Q: What does LDA give for WNbO$_{4}$ (space group #65) (-1.5% axial strain in the [010] direction)?
A: The volume is 11.2 Å³ per atom.

Q: What does PBEsol give for MnNiSSe (space group #26) (+1% axial strain in the [100] direction)?
A: The volume is 17.0 Å³ per atom.

Task: estimate the PBE+U result for Cu2SbFe3O8 (space group R-3m).
Answer: volume 11.7 Å³ per atom

In the lab, unstrained FeN (F-43m) shows a volume of 9.99 Å³/atom (diffraction).
Task: estimate the optB88-vdW result for gamma''-FeN (+1.6% axial strain in the [110] direction).
Answer: volume 9.5 Å³ per atom

Q: What does PBE give for SrCaHf$_{2}$O$_{6}$ (space group #121)?
A: The volume is 13.6 Å³ per atom.

Q: What does PBE give for ordered Hf$_{0.5}$Zr$_{0.5}$ (space group #166)?
A: The volume is 22.9 Å³ per atom.

In experiments on HfN (Fm-3m) at ambient pressure, the volume is 11.53 Å³/atom (diffraction).
Q: What does SCAN give for rock-salt HfN (space group #225) (1.5 GPa)?
A: The volume is 11.3 Å³ per atom.

In experiments on BaMnSb2 (I4/mmm), the volume is 31.22 Å³/atom (diffraction).
Q: What does PBE give for BaMnSb2 (space group I4/mmm)?
A: The volume is 31.6 Å³ per atom.

Experiment gives ScIn3 (Pm-3m) a volume of 22.18 Å³/atom (diffraction).
Task: estimate the SevenNet-l3i5 (machine-learned potential) result for AuCu3-type ScIn$_{3}$.
Answer: volume 23.3 Å³ per atom

Measurements on Co3S4 (Fd-3m) find a volume of 14.91 Å³/atom (diffraction).
Q: What does MACE-MPA-0 (machine-learned potential) give for Co3S4 (space group Fd-3m)?
A: The volume is 14.3 Å³ per atom.

Measurements on unstrained KAs4O6I (P6/mmm) find a volume of 18.35 Å³/atom (diffraction).
Task: estimate the PBE result for KAs$_{4}$O$_{6}$I (space group #191) (+1.5% biaxial strain parallel to (0001)).
Answer: volume 20.4 Å³ per atom

Task: estimate the rVV10 result for PbSc2TiO6 (space group R32) (at 9 GPa).
Answer: volume 12.2 Å³ per atom

Q: What does PBE give for CoNiGeSi (space group #99)?
A: The volume is 12.3 Å³ per atom.

Q: What does PBE+D3(BJ) give for Ga4TeSe2S (space group P3m1) (P3m1 order with 25% unlike pairs)?
A: The volume is 25.2 Å³ per atom.

Q: What does PBE+D3(BJ) give for Al$_{2}$B$_{2}$N$_{3}$As (space group #160) (1 GPa)?
A: The volume is 10.1 Å³ per atom.

Q: What does BLYP give for B2NP (space group P3m1) (+0.5% uniaxial strain along [1-100])?
A: The volume is 9.1 Å³ per atom.

Task: estimate the MACE-MPA-0 (machine-learned potential) result for ordered Sc$_{0.5}$Al$_{0.5}$N (space group #123) (-0.8% biaxial strain parallel to (110)).
Answer: volume 10.1 Å³ per atom

Task: estimate the PET-OMat-S+D3(BJ) (machine-learned potential) result for TaSbV2O10 (space group P4) (+0.8% biaxial strain in the (001) plane).
Answer: volume 13.2 Å³ per atom

Q: What does PBE+D3 give for Ag2FBr (space group P4/nmm)?
A: The volume is 20.2 Å³ per atom.

Q: What does PBE give for Li<sub>10</sub>LaBa (space group Pmmm, #47)?
A: The volume is 26.2 Å³ per atom.

Q: What does PBE give for Co$_{4}$HfZrSi$_{4}$ (space group #12) (+0.75% biaxial strain parallel to (100))?
A: The volume is 13.6 Å³ per atom.

Q: What does optB88-vdW give for SmSI-type HfNCl?
A: The volume is 16.9 Å³ per atom.

Task: estimate the PBEsol result for WS3 (space group P4/nmm).
Answer: volume 29.0 Å³ per atom

Task: estimate the rev-vdW-DF2 result for WMo3Se8 (space group Pmm2).
Answer: volume 20.6 Å³ per atom

Q: What does LDA give for Zn$_{4}$WO$_{7}$ (space group #216) (+2% biaxial strain parallel to (111))?
A: The volume is 12.6 Å³ per atom.

When AgMg (Pm-3m) is measured, the volume is 18.16 Å³/atom (diffraction).
Q: What does LDA give for AgMg (space group Pm-3m)?
A: The volume is 17.0 Å³ per atom.

Q: What does PBE give for TaRuN$_{2}$ (space group #174)?
A: The volume is 11.1 Å³ per atom.

Task: estimate the revPBE result for InBAs$_{2}$ (space group #156).
Answer: volume 21.6 Å³ per atom

Task: estimate the LDA result for Ta$_{3}$CN$_{2}$ (space group #155).
Answer: volume 10.7 Å³ per atom

Q: What does r²SCAN give for half-Heusler LuNiBi (-1.5% biaxial strain parallel to (001))?
A: The volume is 21.0 Å³ per atom.

Q: What does PET-OMAD-S (machine-learned potential) give for TaNi (space group P4/nmm) (at 7.5 GPa)?
A: The volume is 13.6 Å³ per atom.

Experiment gives PbZrO3 (Pbam) a volume of 14.27 Å³/atom (100 K, diffraction).
Q: What does PBEsol give for cubic PbZrO3 (space group Pm-3m)?
A: The volume is 14.2 Å³ per atom.